## NiSeO₄ (space group Pmn2₁)
r2SCAN+U results
volume per atom: 11.4 Å^3/atom
measured: NiSeO4 (Cmcm): volume = 11.58 Å³/atom (diffraction)